According to hybrid DFT (HSE06), a sheet of GaBCO has a computed min. direct gap of 2.761 eV.
At the DFT (PBE) level, NbW2MoSi8 in Cmmm, no. 65 (under biaxial strain of +1.5% in the (100) plane) (remark: doubtful: the average over energy may be far from the value at the Fermi level itself, and can even change the other way) shows a DOS near E_F (about ±0.4 eV) of 0.240 states/eV per atom.
According to DFT (LDA), GaB5N5As in P3m1, no. 156 (remark: doubtful: it includes the strain energy of another functional's geometry) has a ΔH_f of -0.50 eV atom⁻¹.
At the DFT (PBEsol) level, Sc2GeSiO7 in Cm, no. 8 (in the In2GeSiO7 lattice) shows a mean NN distance of 1.771 Å and a mean distance d_avg of the 6 nearest atoms from the Sc site of 2.154 Å.
According to HSE06@PBE, an atomically thin sheet of GeP (germanium phosphide) (in-plane ε_xx = ε_yy = +2.4%) has an electron affinity of 3.82 eV.
According to DFT (PBEsol), GaSb (gallium antimonide) has a cell volume per atom of 28.6 Å3/atom.
At the HSE06@PBE level, CdGa2O4 (cadmium gallate) in Cc, no. 9 (in the PbGa2O4 lattice) shows a computed min. direct gap of 2.956 eV. Experiment gives unstrained CdGa2O4 (Fd-3m) a band gap of 3.5 eV (powder, diffuse reflectance).
At the DFT (PBEsol) level, Co2ZrSnH6 in Amm2, no. 38 (+1.6% biaxial strain in (001), no Poisson relaxation) shows a magnetic moment of 0.05 Bohr magnetons per atom.
According to DFT (PBE), PbZnTe2 in R3m, no. 160 has an orientationally averaged effective hole mass (harmonic average) of 0.426 m_e.
At the DFT (PBEsol) level, C14 Laves phase NbFe2 (under biaxial strain of -1.5% in the (0001) plane) (remark: doubtful) shows a cell volume per atom of 12.2 Å3/atom.
According to rev-vdW-DF2, Bi2CoNiO6 in P4mm has a ΔH_f of -1.16 eV atom⁻¹.
According to DFT (PBEsol), Li8SiO6 (octalithium silicate) in P6_3cm, no. 185 has a cell length a of 5.399 Å, a lattice constant c of 10.62 Å, a volumetric mass density of 2.226 g/cm³, a mean NN distance of 1.841 Å, a shortest center-to-vertex distance in the O coordination polyhedron of 1.642 Å and a longest O bond length in the first coordination shell of 2.036 Å. In the lab, Li8SiO6 (P63cm) shows a = 5.424, c = 10.626 Å (diffraction).
At the DFT (PBE) level, Au6In4SnBi in C2/m shows a DOS near E_F (about ±0.4 eV) of 0.394 states/eV per atom.
According to PET-OMAD-S+D3(BJ) (machine-learned potential), AlGaN2 in R-3m has a bulk modulus B of 270 GPa.
At the DFT (LDA) level, NiSnTa2O8 in C2/m, no. 12 shows a ΔH_f of -2.30 eV atom⁻¹.
According to DFT (PBE), GaAl2Sb3 in P3m1, no. 156 has a G_H of 28.97 GPa, a Young's modulus (Voigt–Reuss–Hill average) of 72.35 GPa, an elastic constant C11 of 91.34 GPa, an elastic constant C12 of 28.92 GPa and an elastic constant C13 of 23.57 GPa.